DFT results

With PBEsol+DMFT, we obtain for cubic CoIr<sub>3</sub> (Pm-3m) a maximum PM-phase persistent d-shell moment of 0.425 μB, a maximum equal-time d-shell moment of 1.539 μB and an effective mass enhancement of 1.222.

Calculations on Sr4PdAu3 (Pmm2) with MACE-MPA-0 (machine-learned potential) yield a softest optical mode frequency at q = 0 (negative if unstable) of 32.98 1/cm.

With optB88-vdW, we obtain for MnIrO4 (P21) a net magnetic moment μ of 0.4 μ_B/atom.

When unstrained VRh (P4/mmm) is measured, the volume is 13.58 Å³/atom (diffraction). Calculations on L10 VRh (+1% uniaxial strain along [100]) with HSE yield an atomic volume of 13 A^3/atom.

With HSE06+D3, we obtain for Hf4SnS7Se3 (P3m1) an atomic volume of 24 A^3/atom.

With MEAM (force field), we obtain for monoclinic CoNi<sub>5</sub> (C2/m) an atomic volume of 11 A^3/atom.

Calculations on Hf3ZrC2 (Pm) with revTPSS yield a N(E) within ~0.2 eV of E<sub>F</sub> of 0.544 states/eV per atom.

Calculations on tetragonal LuFeSi (P4/nmm) with MACE-MPA-0 (machine-learned potential) yield an atomic volume of 17 A^3/atom.

Experimentally, Sc2O3 (Ia-3) has a band gap of 5.7 eV. Calculations on monoclinic Sc<sub>2</sub>O<sub>3</sub> (C2/m) with DD-PBE0 yield a calculated energy band gap of 5.9 eV.

With MS-B86bl, we obtain for cubic Mo<sub>3</sub>Cd (Pm-3n) an atomic volume of 16 A^3/atom.

With PET-OMat-S (machine-learned potential), we obtain for monoclinic Co<sub>2</sub>Cu<sub>3</sub>NiAl<sub>6</sub> (Pm) (+4.5% uniaxial strain along [001]) an E<sub>strain</sub> of 13.05 meV per atom and an axial stress under uniaxial loading (tensile positive) of 6.828 GPa.

Calculations on hexagonal BaRh<sub>3</sub>Zn<sub>2</sub> (P6/mmm) (-2.4% biaxial strain in the (0001) plane) with GGA-PBEsol (remark: doubtful: the average over energy may be far from the value at the Fermi level itself, and can even change the other way) yield a N(E) within ~0.2 eV of E<sub>F</sub> of 1.149 states/eV per atom.

Calculations on tetragonal RbNa<sub>2</sub>VO<sub>4</sub> (I-42m) with GGA-PBEsol yield a m<sub>e</sub>* of 2.10 m₀.

Calculations on FePtPdCu (F-43m) with EAM (force field) yield an incompressibility of 177 GPa.

Calculations on hexagonal Ti<sub>4</sub>AlN<sub>3</sub> (P6<sub>3</sub>/mmc) (+2% biaxial strain in the (10-10) plane) with r2SCAN+D3(BJ) yield an E<sub>strain</sub> of 12.46 meV per atom and a ⟨σ<sub>∥</sub>⟩ (tension positive) of 8.707 GPa.

With r²SCAN, we obtain for tetragonal AgCuHgSnTe<sub>4</sub> (I-4) (+3% uniaxial strain along [100]) an atomic volume of 32 A^3/atom.